Computed values

When the (11-20) surface of BeCdZnTe3 (P3m1) (8.5 Å film) is calculated with PBEsol, the CBM depth below vacuum is 3.40 eV.
We ran r²SCAN+rVV10 on Sc₂Pt₄AlGe (Amm2, #38) and found that its electronic density of states near the Fermi level (within about 0.4 eV) is 0.285 states/eV per atom.
When Br substituting for O in rock-salt CaO (Fm-3m) (1 in 16) is calculated with r²SCAN+D3(BJ)-ATM (remark: doubtful: the moment doesn't fit the electron count, so bands are partly filled on this k-mesh), the net magnetic moment of the simulation cell (spin only) is 0.735 μB and the largest atomic spin magnetic moment is 0.022 μB.
We ran r²SCAN on an Au₂Cu₂SnBi(100) slab (I4mm, #107) (t_film = 6.3 Å) and found that its ⟨d_NN⟩ is 2.651 angstrom, its film thickness t from the outermost nuclear positions is 4.626 angstrom and its minimum nearest-neighbour distance is 2.551 angstrom.
When Si substituting for Ni in ilmenite NiTiO3 (R-3) (1 in 8) is calculated with PBEsol (remark: not the ground state), the net magnetic moment of the simulation cell (spin only) is 12 μB and the largest atomic spin magnetic moment is 1.391 μB.
We ran MACE-MPA-0 (machine-learned potential) on Ta₃MnRu₂ (P4/mmm, #123) and found that its volume per atom is 15.3 Å3/atom.
When a PdNiSn₄(101) slab (P4/mmm, #123) (t_film = 14.6 Å) is calculated with r²SCAN, the ⟨d_NN⟩ is 2.694 angstrom, the film thickness t from the outermost nuclear positions is 12.88 angstrom and the minimum nearest-neighbour distance is 2.597 angstrom.
We ran HSE06 on a Hf₂CSb(11-20) slab (R-3m, #166) (t_film = 8.5 Å) and found that its electronic density of states near the Fermi level (within about 0.2 eV) is 0.335 states/eV per atom.
When Hf_Nb in NbW₆Mo (Cmmm, #65) (site fraction 1/4) is calculated with r²SCAN, the electronic density of states near the Fermi level (within about 0.4 eV) is 0.392 states/eV per atom.
We ran MACE-MPA-0 (machine-learned potential) on the (10-10) surface of Zn2Al7 (P-31m) (8.5 Å film) and found that its surface energy σ is 0.80 J/m².
When Mo₂Cr₂CN₃ (P3m1, #156) is calculated with SevenNet-0 (machine-learned potential), the enthalpy of formation is -0.27 eV atom⁻¹.
We ran r²SCAN on Ag_Ge in Cu₂GeS₃ (Imm2, #44) (site fraction 1/5) and found that its electronic density of states near the Fermi level (within about 0.4 eV) is 0.341 states/eV per atom.
When Si substituting for Sn in CaSnO3 (R-3) (1 in 8) is calculated with HSE06, the calculated widest band gap in the vicinity of the Fermi level is 4.756 eV and the calculated occupied-unoccupied gap is 4.756 eV. In the lab, undoped CaSnO3 (R-3) shows a band gap of 4.4 eV (powder, optical absorption).
When Cu substituting for Au (8-fold site) in Y2Au3Zn4Al (C222) (1 in 9) is calculated with HSE06, the electronic density of states near the Fermi level (within about 0.4 eV) is 0.392 states/eV per atom.
We ran optB88-vdW on the (111) surface of Ba6Sr2Pd (Fm-3m) (21.6 Å film) (remark: doubtful: it includes the strain energy of another functional's geometry) and found that its surface energy σ is 0.31 J/m².
We ran HSE06 on the (100) surface of Mg2HgZn2Te5 (Imm2) (6.7 Å film) and found that its ⟨d_NN⟩ is 2.673 angstrom, its film thickness t from the outermost nuclear positions is 4.933 angstrom and its minimum nearest-neighbour distance is 2.592 angstrom.
We ran MACE-MPA-0 (machine-learned potential) on an AuO(001) slab (C2/c, #15) (t_film = 5.1 Å) and found that its surface energy σ is 0.80 J/m².
When a ScTi₄Ir₅(101) slab (P4/mmm, #123) (t_film = 8.7 Å) is calculated with r²SCAN+SOC (remark: doubtful: it includes the strain energy of another functional's geometry), the surface energy σ is 2.56 J/m².
We ran r²SCAN on ordered Cd₀.₂Hg₀.₈Se₀.₄S₀.₆ (C2, #5) and found that its Se–neighbour distance averaged over the 4 closest atoms is 2.669 angstrom and its S–neighbour distance averaged over the 4 closest atoms is 2.572 angstrom.
When TaV₃Ga₂C₂ (P3m1, #156) is calculated with r²SCAN+D3(BJ)-ATM, the calculated bandgap is 0.00 eV.
We ran HSE06 on a RbFeO₆I(11-20) slab (P312, #149) (t_film = 5.0 Å) and found that its magnetic moment is 0.44 μB/atom.
When a neutral Se vacancy (site 3 of 4) in PbCd5Se6 (R3) (24-atom cell, from the pure elements) is calculated with PET-MAD-S 1.6+D3(BJ) (machine-learned potential), the formation energy E_f is 2.69 eV.
We ran HSE06 on a V₄AuSiC₂(11-20) slab (P-6m2, #187) (t_film = 7.3 Å) and found that its calculated bandgap is 0.00 eV.
When Sc₂Ti₂BiSb (I4mm, #107) is calculated with WC, the electronic density of states near the Fermi level (within about 0.4 eV) is 1.147 states/eV per atom.